Computed values

At the PBEsol, Reuss's bound at 300 K level, CsO3Pa (Pm-3m, cubic) shows a Reuss bulk modulus at 300 K by PBEsol of 137 GPa.
At the r²SCAN level, BaHIS (R3m, rhombohedral) shows an electronic permittivity of 3.29.
At the r2SCAN+rVV10 level, HC(NH2)2SnBr3 (Amm2) shows a volume of 17.4 Å³ per atom.
According to PBEsol, HPt5Th3 (P-62m, hexagonal) has a density of 16.15 g/cm³ and a states at Fermi level of 0.57 per eV per atom.
Experiment gives BiSBr (SbSI type, Pnma) a band gap of 1.88 eV. According to G0W0 with spin-orbit coupling, BiSBr (C2/m) has a theoretical band gap of 1.98 eV.
According to r²SCAN, Sb2Ti3WZr3 (P-62m, hexagonal) has a density of 7.71 g/cm³, an energy above competing phases of 87 meV/atom, a cohesive energy of 5.35 eV/atom and a states at Fermi level of 0.75 per eV per atom.
At the HSE06 level, AsAuSr2 (Fm-3m, cubic) shows a theoretical band gap of 0.81 eV.
According to PBEsol, Reuss's bound at 300 K, As3La4 (I-43d, cubic) has a Reuss bulk modulus at 300 K by PBEsol of 65.1 GPa.
According to Boltzmann equation in PET-MAD, on a structure that the potential relaxed and DFT didn't, hexagonal lanthanum oxysulfide (temperature: 300) has a share of the lattice thermal conductivity that is tunnelling between modes at 300 K by the Boltzmann equation in a learned potential of 1 %, a share of the heat-carrying phonons' scattering that is by four-phonon collisions at 300 K by the Boltzmann equation in a learned potential of 5 % and a free path beyond which half of the heat is carried at 300 K by the Boltzmann equation in a learned potential of 68.0 nm.
At the r²SCAN level, vacancy-ordered double perovskite rubidium hexabromostannate shows a net moment of 0.00 μB per atom.
According to r²SCAN, SrSnP (P4/nmm) has a spin polarisation of the current, negative for the minority spin of 0.0 %, a lowest plasma frequency of any direction of 1.87 eV, a highest plasma frequency of any direction of 4.90 eV, a resistivity times mean free path of 26.4 10⁻¹⁶ Ω m², a resistivity times mean free path, along the best axis of 19.9 10⁻¹⁶ Ω m² and a resistivity times mean free path, along the worst axis of 76.3 10⁻¹⁶ Ω m².
In experiments on AlN (F-43m), the smallest direct gap is 5.93 eV (film, spectroscopic ellipsometry). In experiments on AlN (wurtzite, P63mc), the density is 3.25 g/cm³ (300 K). According to HSE06, rock salt aluminum nitride has a theoretical least direct gap of 7.35 eV, a density of 4.16 g/cm³ and an energy above competing phases of 145 meV/atom.
At the r2SCAN+D4 level, BrF4NO (I4cm, tetragonal) shows an energy of formation of -0.80 eV per atom.
According to r2SCAN+rVV10, Li5Al6F4 (P-3m1) has a density of 2.58 g/cm³, an energy above competing phases of 46 meV/atom, a cohesive energy of 3.96 eV/atom and a states at Fermi level of 0.17 per eV per atom.
At the r²SCAN level, K2Cd2SnP (P4mm) shows a volume of 28.7 Å³ per atom.
According to r²SCAN, LiP4 (C2/m) has an energy of formation of -0.22 eV per atom.